the RPA on the volume (on r2SCAN's orbitals) predicts that Th3OsH4O4 (space group P4/mmm, tetragonal) has an equilibrium volume V0 within the random phase approximation (RPA) of 11.92 Å^3/atom.
the RPA on the volume (on r2SCAN's orbitals) gives Li2O (space group Fm-3m) an equilibrium volume V0 within the random phase approximation (RPA) of 7.93 Å^3/atom. In experiments on Li2O (Fm-3m), the volume is 8.26 Å³/atom (diffraction).
the RPA on the volume (on r2SCAN's orbitals) predicts that Ca4ZrSi4O14·5H2O (space group P1) has an equilibrium volume V0 within the random phase approximation (RPA) of 10.17 Å^3/atom.
the RPA on the volume (on PBEsol's orbitals) predicts that alpha-Na2PtO3 has an equilibrium volume V0 within the random phase approximation (RPA) of 11.31 Å^3/atom. Experimentally, Na2PtO3 (C2/c) has a volume of 11.23 Å³/atom (diffraction).